{"formula": "TaFeRh6", "sg": "P4/mmm", "xc": "DFT (r2SCAN)", "density of states within about 0.2 eV of the Fermi level [states/eV per atom]": 0.641, "spin polarisation near the Fermi level [%]": 7.32, "largest spin moment on one atom [μB]": 3.387}
{"formula": "PF4", "sg": "P1", "xc": "HSE06+D3(BJ)", "calculated band gap [eV]": 7.3}
{"formula": "Pt2V2S6TeSe", "sg": "Cm", "xc": "hybrid DFT (HSE06)", "remark": "doubtful: it includes the strain energy of another functional's geometry", "formation energy [eV per atom]": -0.7}
{"formula": "AuPdV2", "sg": "P4/mmm", "case": "constrained to the V2PdCu lattice", "xc": "DFT (r2SCAN)", "density of states within about 0.2 eV of the Fermi level [states/eV per atom]": 0.868, "mean Fermi velocity [10⁵ m/s]": 3.481, "shear modulus (Hill average) [GPa]": 127.3, "Young's modulus (Hill average) [GPa]": 338.1, "elastic constant C11 [GPa]": 423.4, "elastic constant C12 [GPa]": 345.9}
{"formula": "PbGa2BaO6", "sg": "R-3", "xc": "DFT (PBEsol)", "remark": "doubtful", "hole mass (harmonic mean over directions) [m_e]": 1.991}
{"formula": "Sb4N6S", "sg": "Pnnm", "xc": "DFT (PBEsol)", "bulk modulus [GPa]": 31}
{"formula": "WSrF6", "sg": "R-3m", "xc": "MACE-MPA-0 (machine-learned potential)", "lowest optical phonon at the zone centre (negative if imaginary) [cm⁻¹]": -37.31}
{"formula": "ilmenite CdTiO3", "sg": "R-3", "experimental value": "CdTiO3 (R-3): band gap 4.03 eV (film, 174.85 nm, UV-Vis transmission)", "xc": "hybrid DFT (HSE06)", "calculated smallest direct gap [eV]": 4.780}
{"formula": "Hf2SnGeO8", "sg": "I-4m2", "case": "+2.25% shear strain between [110] and [001]", "xc": "DFT (r2SCAN)", "calculated band gap [eV]": 3.8}
{"formula": "C4H10Se", "sg": "P21", "case": "at 1 GPa", "xc": "HSE06+D3(BJ)", "calculated band gap [eV]": 4.6}
{"formula": "Ni3VTi2", "sg": "R-3m", "xc": "PET-OMat-S (machine-learned potential)", "shear modulus (Hill average) [GPa]": 72.55, "Young's modulus (Hill average) [GPa]": 189.7, "elastic constant C11 [GPa]": 280.0, "elastic constant C12 [GPa]": 91.23, "elastic constant C13 [GPa]": 114.7, "elastic constant C33 [GPa]": 274.0}
{"formula": "PtHf3Se7Te", "sg": "P3m1", "xc": "rev-vdW-DF2", "density [g/cm³]": 7.875, "mean distance to the nearest neighbour [Å]": 2.658, "lattice constant a [Å]": 3.771, "lattice constant c [Å]": 24.15, "mean distance from the Pt site to its 6 nearest neighbours [Å]": 2.597}
{"formula": "WMo2S6", "case": "sheet", "xc": "TASK", "ionization energy [eV]": 6.0}
{"formula": "C10H14N4O3", "sg": "P-1", "xc": "r2SCAN+D3(BJ)", "remark": "doubtful: the cell isn't fully relaxed", "electron effective mass [electron masses]": 1.60}
{"formula": "Mg2ZnBN3", "sg": "P63/mmc", "xc": "DFT (PBEsol)", "volume [Å³ per atom]": 12}
{"formula": "InIr4Sr2Ge3", "sg": "P-4m2", "case": "constrained to the Ca2Ir4InGe3 lattice", "xc": "HSEsol", "calculated band gap [eV]": 0.0}
{"formula": "Mn4N", "sg": "Pm-3m", "experimental value": "ordered moment 0.9 μB (for Mn, face-centre site)", "xc": "BLYP", "remark": "doubtful", "density of states within about 0.2 eV of the Fermi level [states/eV per atom]": 0.953, "spin polarisation near the Fermi level [%]": 58.81, "largest spin moment on one atom [μB]": 3.162}
{"formula": "PbTi4Sb", "sg": "P-6m2", "xc": "mBEEF", "density of states within about 0.2 eV of the Fermi level [states/eV per atom]": 1.053}
{"formula": "ZnAgTe2", "sg": "I-42d", "case": "uniaxial [110] strain of +3%", "xc": "hybrid DFT (HSE06)", "density of states within about 0.2 eV of the Fermi level [states/eV per atom]": 0.560}
{"formula": "KLiSO4", "sg": "I-4", "xc": "B1WC", "calculated smallest direct gap [eV]": 7.207}
{"formula": "BaGeAs2O8", "sg": "C2/m", "case": "-1.6% biaxial strain in the (001) plane", "xc": "hybrid DFT (HSE06)", "onset of strong absorption (10 per μm) [eV]": 6.532, "reflectance at 589 nm [%]": 7.523, "refractive index at 589 nm": 1.756, "extinction coefficient at 589 nm": 0.000, "refractive index at 193 nm": 2.101, "extinction coefficient at 193 nm": 0.132}
{"formula": "CuTi2Te4", "sg": "C2/m", "xc": "HSEsol+SOC", "volume [Å³ per atom]": 23}
{"formula": "Ir2GeSi", "sg": "P4/nmm", "xc": "rSCAN", "density of states within about 0.2 eV of the Fermi level [states/eV per atom]": 0.636}
{"formula": "Cu3Au5", "sg": "P4/mmm", "xc": "EAM (force field)", "shear modulus (Hill average) [GPa]": 35.13, "Young's modulus (Hill average) [GPa]": 97.24, "elastic constant C11 [GPa]": 200.5, "elastic constant C12 [GPa]": 105.6, "elastic constant C13 [GPa]": 129.8, "elastic constant C33 [GPa]": 141.8}